formula  symmetry  system  functional  calculated electronic band gap [eV]  expt.
manganese arsenide  Pnma  on the lattice of MnP  HSEsol  0.00  unstrained MnAs (P63/mmc): band gap 0 eV (a metal, no gap)
HfPtVS6  P312  on the lattice of HfZrVS6  vdW-DF-C09  0.00  -